Computed values

Crystal  Symmetry  Case  measured  Theory  Remark  Refractive index  Birefringence
LiH  Fm-3m  on the r2SCAN structure  refractive index = 1.9 (prism indices at 436-589 nm extrapolated to infinite wavelength)  r2SCAN with independent particles and r2SCAN's gap, at 589 nm  -  2.05  0.000
zinc telluride (ZnTe)  -  -  refractive index = 2.71 (sphalerite, 298 K, average between LO phonon and gap (n infinity))  PBE0  of the electrons alone, at long wavelengths  2.70  0.000
rock-salt calcium selenide  Fm-3m  -  refractive index = 2.274 (B1, at 589 nm)  HSEsol  of the electrons alone, at long wavelengths  2.25  0.000
diamond (carbon)  -  on the r2SCAN structure  refractive index = 2.417 (diamond, average index); C (graphite, P63/mmc): size of the birefringence = 0.5 (single crystal)  PBEsol  on the structure from r²SCAN, of the electrons alone, at long wavelengths  2.42  0.000
wurtzite cadmium selenide  P6_3mc  on the r2SCAN+rVV10 structure  refractive index = 2.45, size of the birefringence = 0.0195 (single crystal, at 2600 nm)  r2SCAN  of the electrons alone, at long wavelengths  2.52  0.0166
PrScO3  Pnma  -  PrScO3 (Pnma): refractive index = 2.15 (film, at 400 nm, ellipsometry)  r2SCANh  of the electrons alone, at long wavelengths  2.08  0.0501
cubic double perovskite barium magnesium tungstate  -  on the r2SCAN+D4 structure  -  r2SCAN  of the electrons alone, at long wavelengths  2.06  0.000
beta-lithium gallate  -  -  refractive index = 1.7791 (single crystal, at 500 nm, greatest principal value)  revPBE  of the electrons alone, at long wavelengths  1.82  0.0387
YAG (YAG)  Ia-3d  -  refractive index = 1.83 (cubic, single crystal, at 589 nm, synthetic)  r2SCAN0  of the electrons alone, at long wavelengths  1.78  0.000
columbite calcium metaniobate  -  -  refractive index = 2.18 (fersmite, single crystal, greatest principal value)  HSE06  of the electrons alone, at long wavelengths  2.02  0.106
rhombohedral BiSbTeSe2  R3m  -  -  r2SCAN+D3  of the electrons alone, at long wavelengths  4.58  1.14
rock-salt rubidium bromide  Fm-3m  on the r2SCAN+rVV10 structure  refractive index = 1.553 (single crystal, at 589 nm, 298 K)  r2SCAN+rVV10 with independent particles and G0W0's gap, at 589 nm  -  1.54  0.000
CsCl-type TlBr  Pm-3m  -  refractive index = 2.371  r2SCAN  of the electrons alone, at long wavelengths  2.33  0.000
monoclinic GdCOB (Ca4GdO(BO3)3)  Cm  -  size of the birefringence = 0.033 (single crystal, at 1064 nm)  PBEsol  of the electrons alone, at long wavelengths, on the crystal relaxed again in that  1.82  0.0339
CuN3  I41/a  -  -  r2SCANh  of the electrons alone, at long wavelengths  2.11  0.876
orthorhombic BaTm2ZnO5  Pnma  -  -  BLYP  of the electrons alone, at long wavelengths  2.09  0.0201
tetragonal Ba9SrTi10O30  P4  -  -  HSE06+D3  of the electrons alone, at long wavelengths  2.27  0.0701
PrAlO3  R-3c  -  -  HSEsol  of the electrons alone, at long wavelengths  2.04  0.0204
orthorhombic strontium pyroniobate (Sr2Nb2O7)  Cmc2_1  -  refractive index = 2.17 (at 589 nm, greatest principal value)  PBE+D3  of the electrons alone, at long wavelengths  2.17  0.153
rhombohedral antimony telluride  -  -  refractive index = 9 (trigonal)  BLYP  it relaxed far from the starting structure; of the electrons alone, at long wavelengths  3.86  3.02
Ca2AlNbO6  P21/c  -  -  LDA  of the electrons alone, at long wavelengths  2.15  0.0220
lithiophilite (lithium manganese phosphate)  -  -  refractive index = 1.666 (lithiophilite, at 589 nm, middle principal value), size of the birefringence = 0.014 (lithiophilite, at 589 nm, approximate maximum birefringence)  HSEsol  of the electrons alone, at long wavelengths  1.69  0.0160
LiF  Fm-3m  -  refractive index = 1.327 (at 5000 nm)  BLYP  of the electrons alone, at long wavelengths  1.42  0.000
double perovskite Sr2InNbO6  P2_1/c  -  -  revPBE  of the electrons alone, at long wavelengths  2.18  0.00965